Task: estimate the HSE06 result for AuMnS2 in R-3m (remark: doubtful: it relaxed to a cell whose proportions differ from the given one's by over 8%).
Answer: D(E) averaged from about 0.2 eV below to about 0.2 eV above E$_{F}$ 0.219 states/eV per atom, spin polarization near E$_{F}$ 100 % and largest local spin magnetic moment μ$_{spin}$ 4.207 μ_B

Q: What does PBEsol give for TiSi$_{3}$O$_{8}$ in C2/m, No. 12 (remark: without LO-TO splitting)?
A: The highest-frequency Γ mode without LO–TO splitting is 883 cm⁻¹.

Q: What does SevenNet-l3i5 (machine-learned potential) give for LaYCo$_{2}$Ge$_{2}$Si$_{4}$ in Amm2, No. 38?
A: The K$_{0}$ is 114 GPa.

Q: What does r2SCAN give for MoSi2-type FeAl2 in I4/mmm (remark: doubtful: two programs disagree under PBEsol)?
A: The c-axis length is 8.473 Å.
Measurements on FeAl2 (I4/mmm) find a = 3.031, c = 8.496 Å (powder XRD).

Q: What does LDA give for Pt$_{2}$Pd$_{2}$Mg in Immm, No. 71?
A: The computed bandgap energy is 0.00 eV.

Task: estimate the PBEsol result for CaMgIn$_{2}$ in Fm$\bar{3}$m, No. 225.
Answer: heat of formation -0.35 eV/atom

Task: estimate the PBEsol result for CaCu$_{2}$SiTe$_{4}$ in I$\bar{4}$2m, No. 121 (remark: without LO-TO splitting).
Answer: highest-frequency Γ mode without LO–TO splitting 353 cm⁻¹

Task: estimate the PBEsol on HSE06 bands + SOC result for ZnGeP$_{2}$ in P$\bar{4}$m2, No. 115 (+1% (001) biaxial strain) (remark: doubtful).
Answer: direction-averaged μ$_{e}$ at 300 K 1470 cm²/(V s), mean electron mobility in the plane of strain at 300 K 1478 cm²/(V s), μ$_{n}$ (300 K, normal to strain plane) 1452 cm²/(V s), direction-averaged hole drift mobility at 300 K 300.7 cm²/(V s), mean mobility of holes parallel to the strained plane at 300 K 295.7 cm²/(V s) and hole mobility μ$_{h}$ normal to the plane of strain at 300 K 310.6 cm²/(V s)
In experiments on ZnGeP2 (I-42d), the hole mobility is 20 cm²/(V s) (1e+13 carriers per cm³, p-type).

Task: estimate the optB86b-vdW result for K$_{3}$Bi$_{3}$TeS$_{2}$Se$_{3}$ in Cm, No. 8.
Answer: computed bandgap energy 1.16 eV

Task: estimate the HISS result for MgZrZn in P4/nmm (remark: without LO-TO splitting).
Answer: highest-frequency Γ mode without LO–TO splitting 238 cm⁻¹

Task: estimate the PBEsol result for Ir2RhAg in Pmm2 (remark: without LO-TO splitting).
Answer: highest-frequency Γ mode without LO–TO splitting 220 cm⁻¹

Task: estimate the PBEsol result for TaMoW$_{2}$ in P2/m, No. 10.
Answer: K$_{0}$ 285 GPa